Calculated properties

chalcopyrite silver aluminum diselenide (space group I4̄2d, #122) by r²SCAN -> hydrogenic donor binding energy 33.4 meV, orbit radius of a donor electron in the hydrogenic model 25.6 Å, total (electronic + ionic) dielectric constant ε_0 for screening of a point charge 8.4
A15 trivanadium silicide (space group Pm3̄n, #223) by r²SCAN -> volume per atom 12.8 Å3/atom [measured: volume = 13.15 Å³/atom (diffraction)]
ZnNi₆Ti (space group Cmmm, #65) by r²SCAN -> volume per atom 11.3 Å3/atom
Sn₂Co₃Fe₃ (space group Pmmm, #47) by r²SCAN -> density 8.98 g cm⁻³, energy relative to the most stable decomposition products 236 meV/atom, energy of cohesion 4.27 eV/atom, N(E_F) 0.35 per eV per atom
GeSiTe3 (space group P1) by r2SCAN+rVV10 -> density 4.65 g cm⁻³, energy relative to the most stable decomposition products 8 meV/atom, energy of cohesion 3.35 eV/atom
YZr4Ru5 (space group P4/mmm), (105) surface by r²SCAN -> vacuum work function 4.04 eV
Sc3NiGe2 (space group Pnma), (010) surface by r²SCAN (remark: on (010), with the saddle 1.24 eV below the gas) -> energy barrier for dissociating gaseous H₂O on the surface (r²SCAN) 0.00 eV
Ag2Te2Se (space group R-3m), (110) surface by r2SCAN+rVV10 -> surface energy γ 0.38 J/m^2
MgCu₂SiTe₃S (space group Cm, #8) by r²SCAN -> clamped-ion permittivity ε_∞ computed with the r2SCAN functional 8.49
spinel Sc₂ZnSe₄ by r2SCAN, harmonic -> r2SCAN-calculated lowest optical vibrational frequency at Γ (minus sign for imaginary modes) 75 cm^-1, r2SCAN wavenumber of the highest optical mode at Γ excluding the non-analytical term 308 cm^-1, softest cell-doubling zone-boundary phonon in r2SCAN (imaginary frequencies given as negative) 48 cm^-1, frequency of the most unstable phonon mode from r2SCAN (negative, or 0 if all modes are stable) 0 cm^-1, ω_max (r2SCAN) 309 cm^-1, average phonon frequency ⟨ω⟩ calculated with r2SCAN 159 cm^-1
Co2ZrAl (space group Fm-3m) by r2SCAN+rVV10 -> volume per atom 13.9 Å3/atom
LiGeTe2 (space group P-1) by HSE06 -> calculated smallest direct gap 1.23 eV
ScCuTe₂ (space group C2/m, #12) by HSE06 -> calculated smallest direct gap 0.88 eV, calculated band gap including spin-orbit coupling 0.48 eV
Sn₂ZrSe₄ (space group Pbam, #55), neutral vacant selenium site (VSe), Se-rich by r2SCAN+rVV10 -> formation enthalpy 2.48 eV
ZnGaPS (space group Cc), no spin by r2SCAN+rVV10 -> formation energy from the elements -0.67 eV/atom
NbHfN₂(210) surface (space group P4/mmm, #123) by r²SCAN -> vacuum work function 2.80 eV
SiSe (silicon monoselenide) (space group Pmma, #51), element: Se by r2SCAN+rVV10 -> surface selenium vacancy formation energy 2.20 eV
Al₂CuAgS₄ (space group I4̄2m, #121) by HSE06 -> calculated smallest direct gap 2.58 eV, calculated band gap including spin-orbit coupling 2.56 eV
Au₄Ho (space group I4/m, #87) by r²SCAN -> formation energy from the elements -0.64 eV/atom
La3Ru (space group Pnma), neutral La vacancy by r²SCAN -> change in total cell magnetization due to one vacancy 0.47 μ_B
NbHfC₂(101̄4) surface (space group R3̄m, #166) by r²SCAN -> r2SCAN E_ads(NH₃, molecular) -0.92 eV
Pt₂W (space group Immm, #71) by PBEsol -> net magnetic moment μ 0.00 Bohr magnetons per atom
Hf(CN2)2 (space group Pbcn) by HSE06 -> calculated smallest direct gap 3.85 eV
zinc-blende GaAs (space group F-43m) by optB86b-vdW -> net magnetic moment μ 0.00 Bohr magnetons per atom
KCa₇O₁₆(100) surface (space group P1, #1) by r²SCAN -> surface energy γ 0.44 J/m^2
SmZn2Al2 (space group I4/mmm), (112) surface by RPBE -> non-dissociative CO₂ adsorption energy with the RPBE functional -0.16 eV
Pd₂Se₃ (space group Pmmn, #59) by vdW-DF3-opt2 -> volume per atom 23.5 Å3/atom
cubic boron monoarsenide (space group F4̄3m, #216) by r²SCAN (remark: no self-trapped carrier was found) -> E_ST (hole) 0.00 eV
Ti₂Ba₃O₇ (space group Fmm2, #42) by r²SCAN -> net magnetic moment μ 0.00 Bohr magnetons per atom
Sc₂SiO₅ (scandium monosilicate) (space group C2/c, #15), (100) surface by band alignment (HSE06, as a correction to r2SCAN) (remark: about 0.4 eV less on a face of like energy) -> E_CBM − E_CBM(InP) at the HSE06 level 3.05 eV
Co₂BaP₂(105) surface (space group I4/mmm, #139) by r²SCAN -> vacuum work function 2.65 eV
Ti24Al8C32N (space group Cm), no spin by r²SCAN -> formation energy from the elements -0.58 eV/atom